Calculated properties

LAK predicts that Si3C2Ge (No. 44) (+0.8% uniaxial strain along [100]) has a density of states within about 0.2 eV of the Fermi level of 0.122 states/eV per atom. LAK gives NbRu (R-3m) a density of states within about 0.2 eV of the Fermi level of 1.147 states/eV per atom and a mean Fermi velocity of 4.450 10⁵ m/s. PBEsol predicts that CuAu-I ordered InGaAs2 (P-4m2) has a shear modulus (Hill average) of 32.63 GPa, a Young's modulus (Hill average) of 83.14 GPa, an elastic constant C11 of 109.8 GPa, an elastic constant C12 of 26.31 GPa, an elastic constant C13 of 46.76 GPa and an elastic constant C33 of 92.88 GPa. r2SCAN predicts that LaSO (Cmce) has a lowest optical phonon at the zone centre (negative if imaginary) of 105.9 cm⁻¹. PBEsol predicts that a freestanding sheet of MoTe2 (+0.8% biaxial strain in its plane) has a mean distance to the nearest neighbour of 2.714 Å, a height between the outermost atoms of 4.082 Å, a shortest distance from Mo to its first shell of neighbours of 2.675 Å and a longest distance from Mo to its first shell of neighbours of 2.886 Å. PBE+D3(BJ) gives InAlN2 (No. 156) (-1.5% uniaxial strain along [0001]) a hole mass (harmonic mean over directions) of 0.458 m_e, an energy relative to the unstrained cell of 2.338 meV/atom and a uniaxial stress, positive in tension of -3.717 GPa. MACE-MPA-0 (machine-learned potential) gives In3GaSb2As2 (No. 156) a shear modulus (Hill average) of 19.88 GPa, a Young's modulus (Hill average) of 51.96 GPa, an elastic constant C11 of 71.11 GPa, an elastic constant C12 of 35.61 GPa, an elastic constant C13 of 25.43 GPa and an elastic constant C33 of 88.96 GPa. r2SCAN+D3(BJ) predicts that CaGa5 (F-43m) (at 2 GPa) has a calculated band gap of 0.00 eV. LDA predicts that PtPd2NiSi4 (No. 6) has a volume of 13.7 Å³ per atom. As measured, unstrained TiO2 (P42/mnm) has a volume of 10.41 Å³/atom (diffraction). PBEsol predicts that TiO2 (No. 152) (+1% biaxial strain in the (0001) plane) has a volume of 19.8 Å³ per atom. r2SCAN gives NbCd (No. 51) a lattice constant a of 4.854 Å, a lattice constant b of 2.885 Å, a lattice constant c of 5.445 Å, a density of 8.943 g/cm³, a mean distance to the nearest neighbour of 2.813 Å and a shortest distance from Cd to its first shell of neighbours of 2.859 Å. PET-OMat-S (machine-learned potential) predicts that Hf4NbN5 (No. 139) has a lowest optical phonon at the zone centre (negative if imaginary) of 73.93 cm⁻¹. PET-MAD-S 1.6 (machine-learned potential) gives W3SeO12 (No. 25) a volume of 13.5 Å³ per atom. PBE gives NaSr2CBr (No. 99) (+1.5% uniaxial strain along [100]) a volume of 30.8 Å³ per atom. Experiment gives InGaZnO4 (R-3m) a density of 6.1 g/cm³ (single crystal, epitaxial film, X-ray reflectivity). LDA predicts that InGaZnO4 (R3m) has a lattice constant a of 3.286 Å, a lattice constant c of 25.54 Å, a density of 6.549 g/cm³ and a mean distance to the nearest neighbour of 1.965 Å. PBE gives HfTi3O8 (No. 8) (-1.5% biaxial strain in the (100) plane, other dimensions held) (remark: doubtful) a hole mass (harmonic mean over directions) of 4.610 m_e and an energy relative to the unstrained cell of 7.708 meV/atom. PBEsol predicts that Cs2HgS2 (No. 55) (-2.4% biaxial strain in the (010) plane) has a hole mass (harmonic mean over directions) of 2.515 m_e, an energy relative to the unstrained cell of 3.523 meV/atom and a mean in-plane stress, positive in tension of -0.621 GPa. PBEsol predicts that CdCu2O3 (No. 156) (+1.6% biaxial strain in the (0001) plane) has a lattice constant a of 3.321 Å, a lattice constant c of 16.03 Å, a density of 6.235 g/cm³, a mean distance to the nearest neighbour of 1.988 Å, a shortest distance from O to its first shell of neighbours of 1.913 Å and a longest distance from O to its first shell of neighbours of 2.194 Å. mBJ predicts that Al3InN4 (No. 8) (-0.75% uniaxial strain along [010]) (remark: doubtful) has a hole mass (harmonic mean over directions) of 1.234 m_e. vdW-DF-C09 predicts that In2AlSb3 (No. 164) has a density of states within about 0.2 eV of the Fermi level of 0.576 states/eV per atom. PBEsol predicts that CoAg2NiAl4 (No. 107) has an energy of formation of -0.27 eV per atom. PBEsol gives BaSrSbCl (No. 123) a volume of 35.4 Å³ per atom. optB88-vdW gives RuNi (No. 166) (+3% biaxial strain in the (0001) plane) a density of states within about 0.2 eV of the Fermi level of 1.509 states/eV per atom, a mean Fermi velocity of 3.467 10⁵ m/s, an energy relative to the unstrained cell of 34.43 meV/atom and a mean in-plane stress, positive in tension of 13.80 GPa. PBEsol predicts that α-PbF2 has a longest distance from F to its first shell of neighbours of 2.606 Å. When unstrained SiC (4H, P63mc) is measured, the band gap is 3.26 eV (below 5 K). PBE gives 4H-SiC (P63mc) (-1.6% uniaxial strain along [0001]) a calculated band gap of 2.19 eV. HSE06@PBE gives Zn6MoWN8 (Pm) (+0.5% biaxial strain in the (010) plane) a calculated smallest direct gap of 3.955 eV. CHGNet 0.3.0 (machine-learned potential) predicts that face-centered cubic Ac has a bulk modulus of 25 GPa. r2SCAN gives Hf3Ni2Si3 (Cmcm) (+1.5% biaxial strain in the (001) plane) a density of states within about 0.4 eV of the Fermi level of 0.435 states/eV per atom. rev-vdW-DF2 gives GeSc4Te7 (P-3m1) a mean electron mass of 0.58 electron masses. PBE predicts that C15 LaNi2 (No. 227) (+1% biaxial strain in the (111) plane) has a density of states within about 0.2 eV of the Fermi level of 0.587 states/eV per atom, an energy relative to the unstrained cell of 1.448 meV/atom and a mean in-plane stress, positive in tension of 1.366 GPa. PBEsol gives YLuAl2O6 (No. 164) (remark: without LO-TO splitting) a top optical phonon of 842 cm⁻¹. GFN1-xTB (tight binding) predicts that In3Al3P5As (No. 25) has an elastic Debye temperature of 306.6 K.